Computed values

Task: estimate the DFT-r2SCAN result for VTiRh6 [P4/mmm].
Answer: phonon-limited resistivity at 300 K 10.3 μΩ cm

Task: estimate the DFT (LDA) result for face-centered cubic yttrium.
Answer: volume 29.3 Å³/atom
In experiments on Y (P63/mmc), the volume is 33.01 Å³/atom (diffraction).

Q: What does DFT (LDA) give for the Ca-Sn-Al compound Ca2Sn3Al [Cm]?
A: The energy of formation is -0.50 eV/atom.

Q: What does HISS+SOC give for SnGeSi [Cm]?
A: The calculated band gap is 0.71 eV.

Q: What does PET-MAD-S 1.6 (machine-learned potential) give for the Mg-Y-Pd compound Mg2YPd3 [P4/mmm]?
A: The shear modulus (Hill average) is 31.01 GPa, the Young's modulus (Hill average) is 82.71 GPa, the elastic constant C11 is 105.3 GPa, the elastic constant C12 is 63.30 GPa, the elastic constant C13 is 72.33 GPa and the elastic constant C33 is 124.9 GPa.

Task: estimate the DFT-PBEsol result for the Ta-W-Co compound Ta3WCo2 [Fmm2] (+0.75% biaxial strain in the (001) plane).
Answer: lowest optical phonon at the zone centre (negative if imaginary) 88.39 cm⁻¹

Q: What does optPBE-vdW give for Cu2Al2Se3S [Pm]?
A: The mean electron mass is 0.56 m_e.

Q: What does DFT-r2SCAN give for Ti2HfSb (titanium hafnium antimonide) [P4/mmm] (on the lattice of Ti2NbSb)?
A: The density of states within about 0.2 eV of the Fermi level is 1.019 states/eV per atom, the mean Fermi velocity is 2.585 10⁵ m/s, the Drude plasma energy (mean over directions) is 3.347 eV, the Drude plasma energy (in the basal plane) is 3.228 eV, the Drude plasma energy (along c) is 3.573 eV and the resistivity times mean free path, ρλ (mean over directions) is 12.90 10⁻¹⁶ Ω m².

Q: What does r2SCAN-L give for VTe2 [P-6m2] (+2% biaxial strain in the (0001) plane)?
A: The calculated band gap is 0.00 eV.

Q: What does revM06 give for PbZn4Se5 (lead zinc selenide) [Imm2]?
A: The calculated smallest direct gap is 3.532 eV.

Task: estimate the r2SCAN+SOC result for AuGeP2 [I-42d].
Answer: volume 20.6 Å³/atom

Task: estimate the r2SCAN+rVV10 result for GeAlGaO4 [Cc].
Answer: volume 14.0 Å³/atom

Q: What does optB86b-vdW give for In5Ge (indium germanide) [P2/m]?
A: The density of states within about 0.4 eV of the Fermi level is 0.461 states/eV per atom.

Q: What does DFT (LDA) give for RbYF4 (rubidium yttrium fluoride) [P4/mmm]?
A: The volume is 15.1 Å³/atom.

Q: What does DFT-HSE06 give for ZnGa2SiAs4 [I-42m] (-2% biaxial strain in the (100) plane)?
A: The volume is 21.8 Å³/atom.

Task: estimate the DFT-HSE06 result for Cd3ZnSe2Te2 [P3m1].
Answer: calculated smallest direct gap 1.136 eV